DFT results

| formula | symmetry | system | functional | remark | result | measured |
|---|---|---|---|---|---|---|
| FePd$_{3}$ | Pm$\bar{3}$m | on the lattice of Co3Fe | DFT-r2SCAN | - | density of states within about 0.2 eV of the Fermi level 0.617 states/eV per atom; mean Fermi velocity 4.266 10⁵ m/s; spin polarisation near the Fermi level -46.66 %; largest spin moment on one atom 3.205 μB | unstrained FePd3 (ordered AuCu3 type, Pm-3m): ordered moment = 2.73 μB (for Fe) |
| neodymium copper oxide (Nd2CuO4) | I4/mmm, tetragonal | biaxially strained by +1.5% in the (001) plane, cell otherwise fixed | DFT-PBEsol | - | density of states within about 0.2 eV of the Fermi level 1.693 states/eV per atom; spin polarisation near the Fermi level 95.29 %; largest spin moment on one atom 2.765 μB; energy relative to the unstrained cell 7.783 meV/atom; mean in-plane stress, positive in tension 6.311 GPa | Nd2CuO4 (I4/mmm): ordered moment = 1.3 μB (for Nd, roughly, at 0.4 K, by neutron scattering, on a single crystal) |
| NiIrTi$_{2}$Si$_{2}$ | P2$_{1}$/m | +1.5% uniaxial strain along [001], other dimensions held | DFT-PBE | doubtful: the average over energy may be far from the value at the Fermi level itself, and can even change the other way | density of states within about 0.4 eV of the Fermi level 0.682 states/eV per atom | - |
| TiCaO$_{3}$ | R3m | - | GW (G0W0 from PBE) | - | computed band gap 4.07 eV | TiCaO3 (Pnma): band gap = 3.5 eV (powder) |
| AgCuGa2Se4 | I-4 | -2% biaxial strain in the (001) plane | DFT-PBE | - | strain normal to the (001) plane 2.489 % | - |
| LiNa$_{3}$BrCl$_{3}$ | Imm2 | - | DFT-PBE | - | electron effective mass 0.47 m_e | - |
| AlCuPt$_{2}$ | P4/mmm | +3.6% uniaxial strain along [001] | DFT-PBE | - | density of states within about 0.2 eV of the Fermi level 0.220 states/eV per atom | - |
| TaYO$_{4}$ | I$\bar{4}$m2 | +1.6% biaxial strain in the (001) plane | DFT-r2SCAN | - | energy relative to the unstrained cell 6.577 meV/atom; mean in-plane stress, positive in tension 4.579 GPa | - |
| Ca2TiZrO6 | P4/mmm | at 4.5 GPa | DFT-PBEsol | - | volume 12.3 Å³/atom | - |
| matlockite-type CaHBr | - | +1% biaxial strain in the (001) plane | revPBE+D3(BJ) | doubtful: it relaxed to a cell whose proportions differ from the given one's by over 8% | computed smallest direct gap 3.794 eV | - |
| Sn$_{2}$LaKO$_{6}$ | I$\bar{4}$2m | - | HSE06@PBE | - | computed smallest direct gap 3.367 eV | - |
| AlGaO$_{3}$ | Cm | +1.6% biaxial strain in the (001) plane, other dimensions held | DFT-PBE | - | computed smallest direct gap 2.820 eV | AlGaO3 (alloy, R-3c): band gap = 6.45 eV (film, XPS energy-loss onset) |